{"compound": "rock-salt LuBi", "space_group": "Fm-3m", "system": "-0.8% uniaxial strain along [111]", "method": "MACE-MPA-0 (machine-learned potential)", "lowest zone-center optical phonon frequency (negative if imaginary) [cm-1]": 111.5}
{"compound": "Fe3CoNi8", "space_group": "P2/m", "method": "DFT (PBE)", "volume per atom [Å³/atom]": 11}
{"compound": "Ga4Te3Se", "space_group": "P3m1", "system": "+1% uniaxial strain along [0001]", "method": "PBE+D3(BJ)", "volume per atom [Å³/atom]": 29}
{"compound": "β-Si3N4", "system": "started as P63/m", "measured": "formation enthalpy = -828 kJ/mol, or -1.226 eV/atom (powder, 298.15 K, fluorine combustion calorimetry)", "method": "vdW-DF", "formation energy per atom [eV/atom]": -1.2}
{"compound": "cubic ZrO2", "method": "MS2", "hole effective mass (harmonic mean over directions) [m0]": 0.706}
{"compound": "defect chalcopyrite MnGa2S4", "system": "spins ferromagnetic", "method": "DFT (PBEsol)", "max. atomic spin moment ms [μ_B]": 4.044}
{"compound": "ScNbO4", "space_group": "P-4m2", "system": "at 5 GPa", "measured": "ScNbO4 (P2/c): optical gap = 4.8 eV (from a fit with excitons, not a Tauc plot, at room temperature, by diffuse reflectance, on a powder)", "method": "GW (G₀W₀@PBE)", "calculated band gap [eV]": 2.9}
{"compound": "Tb10Ru3Fe3Ga4", "space_group": "R3", "method": "DFT (PBE)", "formation energy per atom [eV/atom]": -0.3}
{"compound": "CsCl-type LuIr", "system": "+0.5% biaxial strain in the (001) plane", "measured": "unstrained LuIr (Pm-3m): volume = 18.46 Å³/atom (diffraction)", "method": "DFT (PBEsol)", "volume per atom [Å³/atom]": 18}
{"compound": "HfSnO4", "space_group": "P4/mmm", "method": "DFT (PBEsol)", "volume per atom [Å³/atom]": 11}
{"compound": "CoNi2Cu", "space_group": "P2/m", "method": "LAK", "DOS within ~0.2 eV of EF [states/eV per atom]": 0.660, "mean carrier speed at the Fermi energy [10⁵ m/s]": 3.847, "electron spin polarization in an energy window around EF [%]": -59.29, "max. atomic spin moment ms [μ_B]": 1.976}
{"compound": "chalcopyrite CuGaSe2", "method": "PET-OMAD-S (machine-learned potential)", "lowest zone-center optical phonon frequency (negative if imaginary) [cm-1]": 59.93}
{"compound": "Cs3Rb2Cl5", "space_group": "P4/mmm", "method": "DFT (LDA)", "hole effective mass (harmonic mean over directions) [m0]": 1.163}
{"compound": "NbMnCoAl", "space_group": "F-43m", "method": "SevenNet-0 (machine-learned potential)", "polycrystalline longitudinal sound velocity [km s⁻¹]": 6.044, "shear sound speed (polycrystalline) [km s⁻¹]": 2.815, "θD^el [K]": 397.4}
{"compound": "9R-BaGeO3", "space_group": "R-3m", "method": "DFT (PBE)", "electron band mass [m0]": 0.28}
{"compound": "C54 NbSi2", "measured": "NbSi2 (phase not stated): band gap = 0 eV (metallic, no gap)", "method": "AM05", "calculated band gap [eV]": 0.0}